According to r2SCAN with independent particles and HSE06's gap, pseudobrookite-type dialuminium titanium pentaoxide has an independent-particle electronic dielectric constant of 3.66, a Vd of 33.9, a difference in optical absorption threshold between polarizations of 0.27 eV and an absorption coefficient at 589 nm of 0.00 per μm.

According to r²SCAN, Rb2Sr2W3O12 (R-3) has a D_calc of 7.27 g/cc, an energy relative to competing phases of 132 meV per atom and an atomization energy per atom of 5.88 eV per atom.

According to r²SCAN, Pd₃In (#221) has a width of the photon-energy range with indefinite permittivity of 0.00 eV, a chroma √(a*² + b*²) of 7, a CIE L* of 85, an a* of -1, a b* component in CIE L*a*b* color space of 7 and a minimum plasma energy over polarizations of 5.42 eV.

At the phonons alone in PBEsol, at 300 K level, LuCoGa₅ (#123) shows an electron λ_mfp(300 K) of 12.8 nm.

Measurements on PdS (P42/m) find a band gap of 1.6 eV (approximate, n-type). According to HSE06, PdS (P42/mmc) has a theoretical minimum direct energy gap of 1.06 eV.

Experiment gives Mg3Al2N4 (hexagonal) a density of 3.05 g/cm³. At the r²SCAN level, Mg₃Al₂N₄ (#164) shows a D_calc of 3.05 g/cc, an energy relative to competing phases of 182 meV per atom and an atomization energy per atom of 4.55 eV per atom.

At the r2SCAN+D4 level, GeAs₂Te₄ (#166) shows a ΔEf of 0.01 eV per atom.

According to PBEsol, PdAl₂ (#225) (wavelength: 633, thickness: 10) has an a* of -6, a b* component in CIE L*a*b* color space of 54, a chroma √(a*² + b*²) of 54, a solar absorption efficiency of a flat surface of 20 %, a visible light transmission (VLT) at 10 nm film thickness of 64 % and a width of the photon-energy range with indefinite permittivity of 0.00 eV.

According to r2SCAN+rVV10, Sb2SeI (P-3m1) has a net spin moment of 0.00 μB/atom.

According to isotropic Eliashberg theory in r2SCAN, Ti₃Te (#221) has a r2SCAN-based critical temperature within the isotropic Migdal–Eliashberg formalism of 8.7 K.

At the the Wannier-Mott model (on r2SCAN's masses and permittivity) level, Nb3As2Se5 (I-43m) shows a Wannier exciton Bohr radius aX of 31.6 Å and a Wannier-Mott exciton binding energy of 0.012 eV.

As measured, MgSnN2 (alloy, Fm-3m) has a band gap of 2.3 eV. At the an optimally tuned hybrid with spin-orbit coupling level, magnesium tin nitride (#122) shows a theoretical band gap of 2.44 eV.